Ba₂N (dibarium nitride) in R-3m, No. 166; rev-vdW-DF2; lowest ω_opt(Γ) (< 0 if imaginary): 63.17 cm-1
Ni3PdTe8 in C2/m; PBEsol; volume per atom: 22.3 Å³ per atom
MoCu₅ in P-62m, No. 189; optB88-vdW (remark: doubtful: it includes the strain energy of another functional's geometry); ΔEf: 0.24 eV per atom
FePt2Ni in P4/mmm, +0.75% biaxial strain in the (001) plane; HSE06; calculated electronic band gap: 0.00 eV
Mn₂AlAu in P4/mmm, No. 123; PET-OMat-S (machine-learned potential); ΔEf: -0.19 eV per atom
Cu₃AuSn₆ in R-3m, No. 166, -2% uniaxial strain along [0001]; PBEsol; density of states within about 0.2 eV of the Fermi energy: 0.401 states/eV per atom; elastic strain energy: 2.049 meV/atom; uniaxial normal stress (compression negative): -1.582 GPa
Ti₅Co₄Ag in P4/mmm, No. 123, +1.5% uniaxial strain along [110], other dimensions held; r2SCAN (remark: doubtful); magnetic moment: 0.47 μ_B/atom
Mo₂Cu₃ in P4/nmm, No. 129; LDA; volume per atom: 12.6 Å³ per atom
Al₂InAs₃ in Cmc2₁, No. 36, -0.75% uniaxial strain along [001]; HSE06; calculated direct band gap: 2.012 eV; elastic strain energy: 0.567 meV/atom; uniaxial normal stress (compression negative): -0.986 GPa
Ti₂W₇ in P-3m1, No. 164, +3.6% uniaxial strain along [1-100]; SCAN; calculated electronic band gap: 0.00 eV
CaBi₂ZrO₆ in R3, No. 146; SevenNet-0 (machine-learned potential) (remark: without LO-TO splitting); highest optical phonon frequency at Γ: 603 cm-1
Ag₂HgGeSeTe₃ in Ama2, No. 40; r2SCAN; calculated density: 6.401 g cm⁻³; average distance from each atom to its closest neighbor: 2.611 Å; lattice parameter a: 8.938 Å; cell length b: 8.808 Å; lattice parameter c: 12.53 Å
ZrS₂ (zirconium(IV) sulfide) in P6₃mc, No. 186, -0.5% biaxial strain in the (0001) plane; DSH; calculated direct band gap: 2.738 eV
Ca₄PtAg in C2/c, No. 15, +2.4% biaxial strain in the (001) plane; r2SCAN; volume per atom: 31.0 Å³ per atom
ordered Sr₀.₅Ca₀.₅P₂O₄ in Cm, No. 8; rev-vdW-DF2; ΔEf: -2.16 eV per atom
Mn₂PbAl in P4/mmm, No. 123, on the lattice of Mn2GaAl; PBEsol; magnetic moment: 0.63 μ_B/atom
cubic antiperovskite Ca₃GeO in Pm-3m, No. 221, +2% biaxial strain in the (001) plane; HSE12s; calculated direct band gap: 0.334 eV; vs lab value: Ca3GeO (Imma): optical gap = 0.8 eV (from a Tauc plot for a direct gap, at room temperature, by diffuse reflectance, on a pressed powder)
ZnSnSSe in P6₃mc, No. 186, -0.5% biaxial strain in the (0001) plane; GLLB-SC; electron effective mass m*: 0.47 m_0
Bi3NbO7 in C2221; r2SCAN; electron effective mass m*: 0.65 m_0
NaCu₂VS₄ in P-42m, No. 111, +2.4% uniaxial strain along [110]; r2SCANh; calculated direct band gap: 2.001 eV
ordered SnS₀.₂Te₀.₈ in R3m, No. 160, +3% biaxial strain in the (11-20) plane; PBEsol; εzz (z normal to the (11-20) plane): -1.738 %
Mg2SnSiN4 in I-42m; r2SCAN; hole effective mass (harmonic mean over directions): 1.377 m_0
Al₂NbW₅ in Cmmm, No. 65; PET-MAD-S 1.6 (machine-learned potential); ΔEf: 0.11 eV per atom
C₆H₅FN₂ in P-1, No. 2, at 3 GPa; r2SCAN+D4 (remark: doubtful); hole effective mass (harmonic mean over directions): 4.142 m_0
Sn₂BiAsSe₂S₃ in Cm, No. 8; LDA; ΔEf: -0.34 eV per atom
CrCoPt₆ in P4mm, No. 99; PBEsol; volume per atom: 14.2 Å³ per atom
C₈H₆N₂O₂S₄ in P-1, No. 2, at 0.5 GPa; rVV10 (remark: doubtful: the cell isn't fully relaxed); electron effective mass m*: 0.85 m_0
C₂H₁₄F₄O₅SeZr in P-1, No. 2; DD-RSH-CAM; calculated electronic band gap: 8.85 eV
IrAu₇ in Fm-3m, No. 225; r2SCAN; Poisson's ratio (Hill): 0.458; polycrystalline longitudinal sound velocity: 3.199 km s⁻¹; vt (polycrystal): 0.888 km s⁻¹; θD from the mean sound velocity: 117.0 K
EuHgGe in Imm2; PBE+U; calculated gap between occupied and unoccupied bands at the sampled k-points (may overestimate the band gap, reported as 0 below 0.1 eV): 0.00 eV
C₆Al₂Cl₁₀N₂S₄ in P-1, No. 2, at 2 GPa; rVV10 (remark: without LO-TO splitting); highest optical phonon frequency at Γ: 1505 cm-1
Au₃InSnBi in R3, No. 146; PBEsol; calculated electronic band gap: 0.00 eV